aluminum strontium niobium oxide AlSr2NbO6 (P4/mmm, #123), P4/mmm-type order, 67% pairs of dissimilar atoms by PBEsol => volume 11.8 Å³ per atom
magnesium platinum oxide Mg2PtO4 (Cmmm, #65) by PBEsol (remark: without LO-TO splitting) => highest zone-center phonon frequency 589 cm⁻¹
C6H10Cl4N4Pt (P-1, #2) by rVV10 => volume 12.4 Å³ per atom [experiment: volume 12.77 Å³/atom (293 K, diffraction)]
Cu4PdSn intermetallic (C2, #5) by HSE12s => density of states within about 0.2 eV of the Fermi level 0.190 states/eV per atom